RS-DDH gives helium (He) (space group P6₃/mmc) a calculated lowest direct band-gap energy E_dir of 26.91 eV.
HSE06+D3 gives C₆F₈O₄ (space group P1̄) a calculated lowest direct band-gap energy E_dir of 4.570 eV.
DD-RSH-CAM predicts that akimotoite (MgSiO3) (space group R-3) (-4.5% uniaxial strain along [1-100]) has a calculated lowest direct band-gap energy E_dir of 10.43 eV. In the lab, unstrained MgSiO3 (enstatite, Pbca) shows a band gap of 8.8 eV (300 K, normal-incidence specular reflectance).
r²SCAN gives K5BiO5 (space group C2/m) a calculated lowest direct band-gap energy E_dir of 1.376 eV.
LDA gives ferroelectric lithium metaniobate (space group R3c) a calculated lowest direct band-gap energy E_dir of 3.611 eV. Measurements on it find a smallest direct gap of 3.8 eV (single crystal, optical absorption).
r²SCAN gives Fe₂K₆O₅ (space group Cm) a calculated lowest direct band-gap energy E_dir of 2.000 eV.
HSE06 gives AgCd₂GaS₂Se₂ (space group Cm) a calculated lowest direct band-gap energy E_dir of 0.990 eV.
GFN1-xTB (tight binding) predicts that tungsten(IV) selenide (WSe₂) (space group P6̄m2) (remark: doubtful: it relaxed to a cell whose proportions differ from the given one's by over 8%) has a calculated lowest direct band-gap energy E_dir of 1.990 eV. Experiment gives WSe2 (P63/mmc) a smallest direct gap of 1.69 eV (as the energy of the A exciton, extrapolated to 0 K, by reflectance contrast spectroscopy, on a flake 20 nm thick).
GW (G0W0@r2SCAN) gives Ba₄Bi₃LiO₁₂ (space group Im3̄m) (on the lattice of LiBa4Ta3O12) a calculated lowest direct band-gap energy E_dir of 2.559 eV and a median optical transition energy of 9.710 eV.
r²SCAN predicts that In₃N₇Sc₄ (space group I4/mmm) (I4/mmm order with 19% unlike pairs) has a calculated lowest direct band-gap energy E_dir of 0.660 eV.
TPSSh predicts that SrO2 (space group Pnma) (+0.8% biaxial strain in the (001) plane) has a calculated lowest direct band-gap energy E_dir of 4.438 eV and a median optical transition energy of 11.29 eV.
LDA predicts that MoO3-II (space group P21/m) (-1% biaxial strain in the (001) plane) has a calculated lowest direct band-gap energy E_dir of 2.567 eV. In the lab, MoO3 (orthorhombic alpha-MoO3, Pnma) shows a smallest direct gap of 3.2 eV (nanostructure, diffuse reflectance spectroscopy).
GGA-PBEsol predicts that SrNa2SiTe4 (space group I222) (on the lattice of SrAg2SiTe4) has a calculated lowest direct band-gap energy E_dir of 0.667 eV.
HSEsol predicts that Ag2HgGeS2Se2 (space group Fmm2) has a calculated lowest direct band-gap energy E_dir of 0.739 eV.
M05 gives PbSSe₃Zn₃ (space group P3m1) a calculated lowest direct band-gap energy E_dir of 2.953 eV.
HSE06 gives Cu₂GeHgSe₃Te (space group Cm) (remark: doubtful) a calculated lowest direct band-gap energy E_dir of 0.451 eV.
r²SCAN gives AgGaCl3Br (space group P1) a calculated lowest direct band-gap energy E_dir of 3.631 eV.
B3PW91 predicts that Hf₂Se₇TeZr₂ (space group Pm) has a calculated lowest direct band-gap energy E_dir of 0.901 eV.
mTASK predicts that Al₂In₃PSb₄ (space group C2) (-1.5% biaxial strain in the (001) plane) has a calculated lowest direct band-gap energy E_dir of 1.691 eV.
HSE06+D3(BJ) predicts that C₁₂H₈O₄S₄ (space group C222₁) (+2.4% biaxial strain in the (001) plane) has a calculated lowest direct band-gap energy E_dir of 2.640 eV.
rVV10 predicts that C4H12Si (space group Pnma) has a calculated lowest direct band-gap energy E_dir of 5.584 eV.
HSE06 predicts that Ag₂GeHgSe₄ (space group Pmn2₁) (+1% biaxial strain in the (001) plane) has a calculated lowest direct band-gap energy E_dir of 0.575 eV.
GW (G0W0@r2SCAN) predicts that Ag₄In₄S₃Se₅ (space group P1) (+2% biaxial strain in the (001) plane, other dimensions held) has a calculated lowest direct band-gap energy E_dir of 0.922 eV.
SOGGA11-X predicts that Cd₂Mg₂S₂SeTe (space group Pm) has a calculated lowest direct band-gap energy E_dir of 3.904 eV and a median optical transition energy of 8.418 eV.